Computed values

compound; symmetry; theory; result; expt.
CoTi2S4; C2/m; r2SCAN meta-GGA; compression modulus 83 GPa; -
Nb3Sb2Te5; I-43m; r2SCAN+rVV10; volume per atom 24.0 Å3/atom; -
HgZn2Te3(010); Cc; r2SCAN+rVV10; molecular adsorption energy of H2S with the functional used -0.68 eV; -
Cu2HgSnSe3S; Cm; the study of doping limits (r2SCAN, against HSE06's band edges); "n-type doping limit below the conduction band minimum -0.19 eV; p-type Fermi-level pinning energy above the valence-band maximum 0.13 eV"; -
MgAgAs-type ScAuSn; -; r2SCAN meta-GGA; "modulus of rigidity (G) 51 GPa; modulus of elasticity in tension 131 GPa"; -
hexagonal ditungsten trinitride; -; r2SCAN+D4; "exfoliation energy 32.8 meV/Å²; IP of the freestanding monolayer 7.175 eV; net magnetic moment per unit area of a freestanding monolayer 0 μB per nm²; theoretical band gap increase from bulk to freestanding monolayer 0.00 eV; vacuum level offset ΔE_vac between the two sides of an isolated layer 0.00 eV"; -
TbTh3(111); Pm-3m; r2SCAN meta-GGA; γ_surf 1.03 J/m^2; -
BaSeO3 (barium selenite); P2_1/m; r2SCAN meta-GGA; formation energy from the elements -2.06 eV per atom; formation enthalpy -1041 kJ/mol